Calculated properties

When chalcopyrite AgInTe₂ is calculated with BLYP, the ΔH_f is -0.37 eV atom⁻¹. In experiments on it, the formation enthalpy is -115.1 kJ/mol (powder, 298 K, solid-state EMF at 420-489 K).
When η-carbide-type Ni₂OTi₄ is calculated with rev-vdW-DF2, the ΔH_f is -1.14 eV atom⁻¹.